DFT results

A sheet of FeCl2 (two layers, parallel, Cl over Fe) was studied in DFT-LDA, where its electronic DOS in a window of about ±0.2 eV centered on the Fermi energy equals 0.897 states/eV per atom, its spin polarisation of the electronic states near the Fermi level equals -100 % and its largest local spin magnetic moment μ_spin equals 3.539 μ_B.
Within DFT-LDA, NaAgCd2In2S6 in Pm, monoclinic (superlattice with a 1 + 1 repeat) is found to have a calculated E_gap of 0.32 eV.
Within GGA-PBEsol, Cu3Li in Pm-3m is found to have an average volume per atom of 11.4 Å³ per atom.
Within GAM, ScN in P42/mnm, tetragonal is found to have an average volume per atom of 15.3 Å³ per atom. Experimentally, ScN (Fm-3m) has a volume of 11.39 Å³/atom (diffraction).
Within PET-MAD-S 1.6 (machine-learned potential), Hf4InGaC2 in R-3m, rhombohedral (superlattice with a 1 + 1 repeat) is found to have a compression modulus of 122 GPa.
Within HSE12s, ordered InSe0.5S0.5 in P4/nmm, tetragonal (superlattice with a 2 + 2 repeat) is found to have an average volume per atom of 23.6 Å³ per atom.
A sheet of CrSCl (two layers, turned 180°, Cl over Cr) was studied in r2SCAN+rVV10+SOC, where its largest local spin magnetic moment μ_spin equals 3.087 μ_B and its maximum absolute local orbital moment equals 0.015 μ_B.
Within GGA-PBEsol, TiIrRh in P2/c, monoclinic (superlattice with a 2 + 2 repeat) is found to have a Debye temperature ΘD from the average sound velocity of 434.8 K.